CeSi (Pnma): theory against experiment

Band gap: expt.: 0 eV (FeB type, a metal, no gap) | calculated: r2SCAN+rVV10 0.00 eV; DFT (PBEsol) 0.00 eV; HSE06 hybrid DFT 0.00 eV; MS0 0.00 eV; r2SCAN meta-GGA 0.00 eV; PBEsol+SOC 0.00 eV; r2SCAN+SOC 0.00 eV; rMS-RPBEl 0.00 eV; DFT (PBE) 0.00 eV
Volume: expt.: 24.42 Å³/atom (diffraction) | calculated: PET-OMATPES (a learned potential that was trained on r2SCAN), at its own relaxed structure and not DFT's 24.44 Å³/atom; DFT (PBEsol) 22.27 Å³/atom; r2SCAN+rVV10 24.12 Å³/atom; DFT-LDA 21.77 Å³/atom; rVV10 23.88 Å³/atom; vdW-DF3-opt2 22.93 Å³/atom; DFT (PBE) 23.27 Å³/atom; r2SCAN meta-GGA 24.45 Å³/atom; rev-vdW-DF2 23.05 Å³/atom; vdW-DF2 25.79 Å³/atom; CHGNet 0.3.0 (machine-learned potential) 22.93 Å³/atom; HSE06 hybrid DFT 24.67 Å³/atom; vdW-DF-cx 22.66 Å³/atom; revPBE 23.79 Å³/atom
Density: expt.: 5.694 g/cm³ (X-ray); 5.67 g/cm³ (X-ray density) | calculated: r2SCAN meta-GGA 5.71 g/cm³; r2SCAN+rVV10 5.79 g/cm³; DFT (PBE) 6.001 g/cm³; DFT (PBEsol) 6.273 g/cm³
Net moment: expt.: 0.875 μB (saturation moment per atom, orthorhombic FeB-type, single crystal) | calculated: r2SCAN+D3 0.71 μB/atom; MS0 0.632 μB/atom; revPBE+D3 0.335 μB/atom; vdW-DF-cx 0.36 μB/atom; rMS-RPBEl 0.482 μB/atom; optB88-vdW 0.465 μB/atom; rVV10 0.465 μB/atom; PBE+D3 0.335 μB/atom; DFT (PBE) 0.417 μB/atom; DFT (PBEsol) 0.258 μB/atom; HSE06 hybrid DFT 0.76 μB/atom; r2SCAN meta-GGA 0.73 μB/atom; vdW-DF2 0.635 μB/atom; DFT-LDA 0.145 μB/atom